DFT results

LiSbS2 [C2/c, monoclinic]
functional: DFT-r2SCAN
ΔE_f: -0.79 eV/atom

ErFe2Si3 [I4/mmm, tetragonal]
functional: DFT-PBE
ΔE_f: -0.48 eV/atom

GdAu4Si2 [P42/mmc]
functional: PBE+U
ΔE_f: -0.46 eV/atom

Ge2Sb2Se2Te3 [Cm, monoclinic]
functional: SCAN
remark: doubtful: it includes the strain energy of another functional's geometry
ΔE_f: -0.08 eV/atom

Ta3SbSe10 [P4mm, tetragonal]
functional: MACE-MPA-0 (machine-learned potential)
ΔE_f: -0.14 eV/atom

Fe9PtNi2 [P4/mmm]
functional: r²SCAN+rVV10
remark: doubtful: it includes the strain energy of another functional's geometry
ΔE_f: -0.07 eV/atom

Li6SiCrO8 [Pm, monoclinic]
functional: DFT-PBE
remark: doubtful
ΔE_f: -2.27 eV/atom

TaZr3Si3Ge [Pm, monoclinic]
functional: DFT-PBEsol
remark: doubtful: the cells may differ in a second way, such as a distortion that only some of them made, so their differences needn't come from the stated change
ΔE_f: -0.83 eV/atom

HfZr [P-3m1, trigonal]
functional: optB86b-vdW
ΔE_f: 0.00 eV/atom

TaNb3N4 [Pmm2, orthorhombic]
functional: DFT-PBE
remark: doubtful: it includes the strain energy of another functional's geometry
ΔE_f: -1.13 eV/atom

Sn2ZrTiO6 [Amm2]
functional: MACE-MPA-0 (machine-learned potential)
ΔE_f: -2.49 eV/atom

Ta4Nb2N3 [C2/m]
functional: DFT-PBEsol
ΔE_f: -1.09 eV/atom

HfSiO4 [Pmn2_1, orthorhombic]
functional: MACE-MPA-0 (machine-learned potential)
ΔE_f: -3.10 eV/atom
experiment: HfSiO4 (I41/amd): formation enthalpy = -2050 kJ/mol, or -3.542 eV/atom (powder, 298 K, drop solution calorimetry)

MnFe2 [Cmme, orthorhombic]
functional: DFT-PBEsol
ΔE_f: 0.04 eV/atom

LiPbN [P42/mmc]
functional: r²SCAN+rVV10
remark: doubtful: it includes the strain energy of another functional's geometry
ΔE_f: 0.13 eV/atom

cubic CsPbBr3 [Pm-3m, cubic]
functional: SCAN
remark: doubtful: it includes the strain energy of another functional's geometry
ΔE_f: -1.54 eV/atom

PbGe7 [Pmm2, orthorhombic]
functional: MACE-MPA-0 (machine-learned potential)
ΔE_f: 0.10 eV/atom

B11 ZrAg
functional: DFT-r2SCAN
remark: doubtful: it includes the strain energy of another functional's geometry
ΔE_f: -0.14 eV/atom

Sr2HfTiO6 [Pmm2, orthorhombic]
functional: DFT (LDA)
remark: doubtful: it includes the strain energy of another functional's geometry
ΔE_f: -3.59 eV/atom

TiNbAl2 [Fm-3m]
functional: DFT-PBEsol
ΔE_f: -0.15 eV/atom

RuNi2AgAl4 [P4/mmm, tetragonal]
functional: PET-OMat-S (machine-learned potential)
ΔE_f: -0.47 eV/atom

Ge2SeTe [R-3m, rhombohedral]
functional: SCAN
remark: doubtful: it includes the strain energy of another functional's geometry
ΔE_f: -0.09 eV/atom

TiTa2CN2 [P-6m2, hexagonal]
functional: DFT-PBE
remark: doubtful: it includes the strain energy of another functional's geometry
ΔE_f: -1.11 eV/atom

Nb2IrNiSi2 [R-3m, rhombohedral]
functional: DFT-PBEsol
ΔE_f: -0.20 eV/atom